Computed values

BaSrBiO4 [I4mm] by r2SCAN => field gradient Vzz (Ba) -10.8 ×10²¹ V/m², field gradient's asymmetry (Ba) 0.00, quadrupole coupling size (Ba) 61.5 MHz, highest NQR line (Ba) 30.8 MHz, field gradient Vzz (Sr) -7.08 ×10²¹ V/m², field gradient's asymmetry (Sr) 0.00
brannerite-type copper metavanadate [No. 12] by r2SCAN+U => net magnetic moment 0.00 μB/atom
Eu3Rh4Pb13 [Pm-3n] by r2SCAN => states at Fermi level with spin-orbit coupling 0.67 per eV per atom
monoclinic Y4GeSb2As [No. 10] by r2SCAN+rVV10 => wavelength (dip in reflectance) 480 nm, reflectance (dip in reflectance) 28 %
tetragonal Bi2NbTi5 [No. 139] by r2SCAN => states at the Fermi level per eV per atom of its element (Ti 3d) 1.14, states at the Fermi level per eV per atom of its element (Nb 4d) 0.54, states at the Fermi level per eV per atom of its element (Bi 6s) 0.018, states at the Fermi level per eV per atom of its element (Bi 6p) 0.11
NbV5C3 [C2/m] by r2SCAN => states at the Fermi level 0.65 per eV per atom
rhombohedral CuFeSb [No. 160] by r2SCAN => magnetisation 0.65 T, spin polarisation at Fermi level -26 %; vs measured: CuFeSb (P4/nmm): saturation moment per atom 0.5667 μB (polycrystal, 2 K, SQUID magnetometry)
Ba3Ca4Sn4 [Immm] by r2SCAN => elastic constant (C44) 16.1 GPa, elastic constant (C55) 21.7 GPa, elastic constant (C66) 30.2 GPa
tetragonal ZnAu6Ni [No. 123] by r2SCAN => site moments (Ni) 0.10 μB
V3CrAl2 [Cmmm] by r2SCAN => shear modulus 77.2 GPa, Young's modulus 187 GPa, Poisson ratio 0.21, density 5.02 g/cm³, hydrostatic bulk modulus 106 GPa, universal anisotropy index 0.93
Y4CuGa12 [Im-3m] by r2SCAN => interband ε2 (0.5 eV) 104, interband ε2 (0.75 eV) 66, interband ε2 (1 eV) 66, interband ε2 (1.25 eV) 50, interband ε2 (1.5 eV) 41, interband ε2 (2 eV) 33
monoclinic Ag2GeTe3 [No. 9] by r2SCAN+rVV10 => mean Bader charge (Ag) 0.14 e, mean Bader charge (Ge) 0.44 e, mean Bader charge (Te) -0.24 e
cubic RuCo4Hf [No. 216] by r2SCAN => unscreened plasma energy of free electrons 3.26 eV, lowest plasmon 9.63 eV, plasmonic quality −ε1/ε2 at 633 nm 0.22, sunlight absorbed by an opaque piece 36 %, daylight through a 10 nm film 21 %, mean interband ε2 from 800 to 2500 nm 62
monoclinic BiTlCs2Br6 [No. 14] by r2SCAN+rVV10 => field gradient Vzz (Bi) 1.99 ×10²¹ V/m², field gradient's asymmetry (Bi) 0.16, quadrupole coupling size (Bi) 20.3 MHz, highest NQR line (Bi) 3.37 MHz
Sc3RuAl3Sn2 [P-62m] by r2SCAN => electrons per atom (filled shells, Sc 3d) 1.8, band centre from the Fermi level (filled shells, Sc 3d) -1.94 eV, electrons per atom (filled shells, Ru 4d) 7.6, band centre from the Fermi level (filled shells, Ru 4d) -2.16 eV, electrons per atom (filled shells, Al 3p) 2.3, band centre from the Fermi level (filled shells, Al 3p) -3.41 eV
BaCa2Ag3 [P4/mmm] by r2SCAN => nearest neighbours (Ca–Ag) 3.14 Å, nearest neighbours (Ba–Ag) 3.55 Å
orthorhombic BiMg2H [No. 62] by r2SCAN => distance to the next valence band 0.00 eV
monoclinic Al9Rh2 [No. 14] by r2SCAN (remark: metallic, and in good metals electrons carry most of the heat) => bulk over shear modulus 1.57, longitudinal sound speed 7.09 km/s, transverse sound speed 4.16 km/s, mean sound speed 4.61 km/s, Debye temperature 546 K, minimum lattice thermal conductivity 1.4 W/(m K)
EuRhGe3 [I4mm] by r2SCAN => largest spin moment within a sphere 6.76 μB
MgHfO3 [R3c] by r2SCAN => elastic constant (C11) 315 GPa, elastic constant (C12) 125 GPa, elastic constant (C13) 101 GPa, elastic constant (C33) 273 GPa, elastic constant (C44) 102 GPa, elastic constant (C14) 4.6 GPa
tetragonal IrBaGe3 [No. 107] by r2SCAN => electrons per atom (filled shells, Ge 4p) 2.8, band centre from the Fermi level (filled shells, Ge 4p) -3.09 eV
orthorhombic CoP3O9 [No. 19] by r2SCAN+U => field gradient Vzz (Co) 18.9 ×10²¹ V/m², field gradient's asymmetry (Co) 0.21, quadrupole coupling size (Co) 192 MHz, highest NQR line (Co) 40.9 MHz
monoclinic MnP4O11 [No. 14] by r2SCAN+U => calculated least direct gap 4.29 eV
cubic Pd2TiMg3 [No. 227] by r2SCAN => field gradient Vzz (Mg) -1.52 ×10²¹ V/m², field gradient's asymmetry (Mg) 0.70, quadrupole coupling size (Mg) 7.32 MHz, highest NQR line (Mg) 2.03 MHz, field gradient Vzz (Ti) -4.04 ×10²¹ V/m², field gradient's asymmetry (Ti) 0.00